Simulation summary

Formula, Space group, Theory, Mean atomic volume [Å3/atom], experiment
NiSe2 (nickel diselenide), Pa-3, rVV10, 18, volume 17.67 Å³/atom (diffraction)